ScPdCuSn (space group F-43m) by HSE12s → density of states within about 0.2 eV of the Fermi level 0.263 states/eV per atom, mean Fermi velocity 6.516 10⁵ m/s, shear modulus (Hill average) 36.63 GPa, Young's modulus (Hill average) 99.62 GPa, elastic constant C11 135.9 GPa, elastic constant C12 109.9 GPa
Ir2RhCo2 (space group Cmcm) by PET-OMat-S (machine-learned potential) → volume 12.9 Å³/atom
ordered Sr0.5Ca0.5S (space group R-3m) by DFT (r2SCAN) → volume 25.4 Å³/atom
Na2Be2AsP (space group Imma) by DFT (r2SCAN) → density 2.853 g/cm³, mean distance to the nearest neighbour 2.485 Å, lattice constant a 5.403 Å, lattice constant b 5.415 Å, lattice constant c 13.52 Å, mean distance from P to its 4 nearest neighbours 2.251 Å
KCuO (space group Cmcm) by SevenNet-l3i5 (machine-learned potential) (remark: without LO-TO splitting) → highest zone-center phonon 607 cm-1
tetragonal PbTiO3 by TPSSh → computed smallest direct gap 3.625 eV
AgHg2GaSe3S (space group Cm) by GW (G0W0 from r2SCAN) → computed smallest direct gap 0.533 eV
Y3C (space group Immm) by HISS → lowest optical phonon at the zone centre (negative if imaginary) 121.8 cm⁻¹
Cd2SiO4 (space group I-42d) by DFT (PBEsol) → lowest optical phonon at the zone centre (negative if imaginary) 67.51 cm⁻¹, mean lattice thermal conductivity at 300 K 2.164 W/(m K), lattice thermal conductivity across the c axis at 300 K 2.047 W/(m K), lattice thermal conductivity along the c axis at 300 K 2.398 W/(m K), mean lattice thermal conductivity at 300 K with a single isotope of each element 2.173 W/(m K)
paramontroseite VO2, (010) in-plane biaxial strain of +2.4% by SevenNet-0 (machine-learned potential) → lowest optical phonon at the zone centre (negative if imaginary) -68.61 cm⁻¹
Ba4SbCl5 (space group Immm) by PET-OMat-S (machine-learned potential) → formation energy -2.30 eV/atom
BeCd3Te4 (space group Pmm2) by DFT (r2SCAN) → computed smallest direct gap 1.535 eV
ordered Ta0.5Nb0.5Mo3 (space group P4/mmm), (100) in-plane biaxial strain of -1% by DFT (PBEsol) → lowest optical phonon at the zone centre (negative if imaginary) 133.1 cm⁻¹
CaZnSn (space group C2/m) by hybrid DFT (HSE06) → volume 24.4 Å³/atom [observed: CaZnSn (P63mc): volume 23.86 Å³/atom (diffraction)]
Sc3TiIn4 (space group I4/mmm) by DFT (LDA) → density of states within about 0.2 eV of the Fermi level 1.161 states/eV per atom, spin polarisation near the Fermi level -7.19 %, largest spin moment on one atom 0.391 μB
Sc4PdNi2Cu (space group R-3m) by PET-OMAD-S (machine-learned potential) → lowest optical phonon at the zone centre (negative if imaginary) 79.55 cm⁻¹